DFT results

CdI2-type MgI2 in P-3m1, sheet, 3 layers by PBE+D3(BJ) => energy of cleavage 0.22 J/m2
ScAu₂, (001)-oriented slab, thickness: approx. 13 Å by DFT (PBE) => WF 4.76 eV
Zn₂GeSiN₄ in Pc by HSE06+D3(BJ) => computed band gap 3.94 eV
tungstenite (WS₂) in P6₃/mmc, nanosheet, N = 2 layers by HSE06@PBE => computed band gap 2.00 eV; vs experiment: WS2 (2H monolayer, P63/mmc): band gap = 2.0 eV (monolayer, 300 K, scanning tunneling spectroscopy)
Ti₂TaNbMo₂Si₁₂ in C2 by DFT (PBEsol) => density 6.010 g cm⁻³, nearest-neighbor distance averaged over all atoms 2.530 Å, lattice parameter along the a axis 9.374 Å, lattice parameter b 12.99 Å, unit-cell parameter c 4.708 Å, conventional unit cell angle β 120.0 deg
Sr₂CN₂Cl₂ (100) surface in C2/m, 4.8 Å thick film by DFT (PBEsol) => IP 5.24 eV
NbSe2 in P63/mmc, sheet, 1 layer by DFT-LDA => WF 5.77 eV; vs experiment: NbSe2 (P63/mmc): work function = 5.9 eV
PdNb2S6 in C2/m by r²SCAN+rVV10 => cell volume per atom 19.6 A^3/atom
AgInSn in P3m1 by DFT (PBE) => lattice parameter along the a axis 3.385 Å, unit-cell parameter c 7.268 Å, density 7.862 g cm⁻³, nearest-neighbor distance averaged over all atoms 2.995 Å, min. internuclear distance 2.985 Å
hcp Hf (101̄0) surface in P6₃/mmc, 13.7 Å thick film by DFT (PBE) (remark: doubtful: it includes the strain energy of another functional's geometry) => specific surface energy 1.87 J/m2
B-Ta2O5 in C2/c, neutral O vacancy (site 3 of 3), 28-atom cell, Ta-rich by DFT-LDA (remark: doubtful: it includes the strain energy of another functional's geometry) => formation energy E_f 2.57 eV
B1 HfN by DFT (PBE) => K0 265 GPa; vs experiment: bulk modulus = 306 GPa (rock salt, from single-crystal elastic constants)
Al₂In₂PAs₃ in Amm2 by SevenNet-l3i5 (machine-learned potential) => cell volume per atom 25.7 A^3/atom
MnAu₄ (110) surface in I4/m, 4.6 Å thick film by DFT (PBEsol) => specific surface energy 1.34 J/m2
ordered Mg₀.₈Zn₀.₂O in R3̄m, neutral missing Zn atom, vs. pure elements, 40 atoms/cell by DFT (r2SCAN) => formation energy E_f 5.99 eV
cubic BAs in F4̄3m by DFT (PBE) => cell volume per atom 14.0 A^3/atom; vs experiment: volume = 13.63 Å³/atom (diffraction)
TaWS₄ in Cm, nanosheet, 1 monolayer by r²SCAN+D3(BJ)-ATM => computed band gap 0.00 eV
Ba₂TiTaO₆ in P4/mmm, neutral missing O atom (next to 1 Ta and 1 Ti), vs. pure elements, 30 atoms/cell by DFT (PBE) => formation energy E_f 6.26 eV
Fe2CoPd in P4/mmm, (110) surface, 3.8 Å film by DFT (PBEsol) => specific surface energy 2.32 J/m2
rutile-type SiO₂ by DFT (PBEsol) => lattice parameter along the a axis 4.187 Å, unit-cell parameter c 2.676 Å; vs experiment: a = 4.18, c = 2.65 Å (stishovite, 298 K)
ordered Ge₁.₅Si₁.₅N₄ in R3̄m, In replacing Ge (6-fold site), site fraction 1/6 by DFT (PBEsol) => computed widest gap in the density of states around EF 1.856 eV, computed gap between the highest occupied and lowest unoccupied levels 0.000 eV
Sc₂InN₃ (100) surface in C2/m, 20.4 Å thick film by DFT (PBEsol) => nearest-neighbor distance averaged over all atoms 2.222 Å, film thickness (nucleus to nucleus) 18.12 Å, min. internuclear distance 2.164 Å
AlN (110) surface in F4̄3m, 6.2 Å thick film by DFT-LDA => IP 5.96 eV; vs experiment: AlN (P63mc): ionisation energy = 9.5 eV (air-exposed epitaxial film, unchanged after sputter and anneal, synchrotron ARUPS)
β-Sn (110) surface, 10.5 Å thick film by DFT (PBE) (remark: doubtful) => DOS near EF (about ±0.2 eV) 0.550 states/eV per atom